First-principles data

Crystal, Space group, System, experiment, Functional, Remark, top zone-centre optical mode [cm-1]
AlBN2, "R3m, rhombohedral", "+2% biaxial strain in the (0001) plane, other dimensions held", -, DFT (r2SCAN), without LO-TO splitting, 1010
CuPt-ordered GaInAs2, "R3m, rhombohedral", +2.4% biaxial strain in the (0001) plane, -, PET-OMat-S (machine-learned potential), without LO-TO splitting, 228
Re2WTaP4, "Amm2, orthorhombic", -, -, PET-OMat-S (machine-learned potential), without LO-TO splitting, 437
In2PdLi, "Fm-3m, cubic", -, -, DFT (PBEsol), without LO-TO splitting, 314
Al2CuO2S2, "Imma, orthorhombic", -, -, SevenNet-l3i5 (machine-learned potential), without LO-TO splitting, 584
Na3K2I5, "I4/mmm, tetragonal", -, -, DFT (PBEsol), without LO-TO splitting, 163
NaKI2, "R-3m, rhombohedral", +1.5% biaxial strain in the (0001) plane, -, DFT (PBEsol), without LO-TO splitting, 146
In8P5Sb3, "Pm, monoclinic", -, -, PET-MAD-S 1.6 (machine-learned potential), without LO-TO splitting, 317
Ga2InAl5N2As6, "Pm, monoclinic", -, -, PET-MAD-S 1.6 (machine-learned potential), without LO-TO splitting, 658
HfSiC2, "P3m1, trigonal", -, -, PET-MAD-S 1.6 (machine-learned potential), without LO-TO splitting, 926
cubic Laves phase Pd2Sr, "Fd-3m, cubic", -, -, PET-OMat-S (machine-learned potential), without LO-TO splitting, 198
TaOSe, "Cmmm, orthorhombic", -, -, MACE-MPA-0 (machine-learned potential), without LO-TO splitting, 543
rhombohedral Bi, R-3m, -1.5% biaxial strain in the (0001) plane, "unstrained Bi (A7, R-3m): highest zone-centre phonon 2.9 THz (A1g mode, pump-probe coherent phonon)", DFT (PBEsol), without LO-TO splitting, 99
rock-salt TiN, Fm-3m, -, -, SCAN, without LO-TO splitting, 507
wurtzite ZnSe, P63mc, -, "ZnSe (zinc blende, F-43m): highest zone-centre phonon 205 cm⁻¹ (powder, 300 K, Raman scattering)", RPBE+U, without LO-TO splitting, 191
Zn2SeTe, "P3m1, trigonal", -, -, DFT (PBE), without LO-TO splitting, 199
MgCa3LiB3N6, "R-3m, rhombohedral", "+3.6% biaxial strain in the (0001) plane, other dimensions held", -, DFT (r2SCAN), without LO-TO splitting, 1736
VSrS3, "P6_3/mmc, hexagonal", -, -, MACE-MPA-0 (machine-learned potential), without LO-TO splitting, 360
NiCo2Mn, "P4/mmm, tetragonal", -, -, MACE-MPA-0 (machine-learned potential), without LO-TO splitting, 253
GaAgK2F6, "Fm-3m, cubic", -, -, DFT (PBEsol), without LO-TO splitting, 537
Si2GeSn, "P-4m2, tetragonal", -1% biaxial strain in the (001) plane, -, DFT (LDA), without LO-TO splitting, 387
HfAl2BaO6, "R32, rhombohedral", -, -, DFT (PBE), without LO-TO splitting, 729
AlBi2ScO6, "R3, rhombohedral", -, -, SevenNet-l3i5 (machine-learned potential), without LO-TO splitting, 578
PbAsO3, "Fm-3m, cubic", at 4 GPa, -, DFT (PBEsol), without LO-TO splitting, 618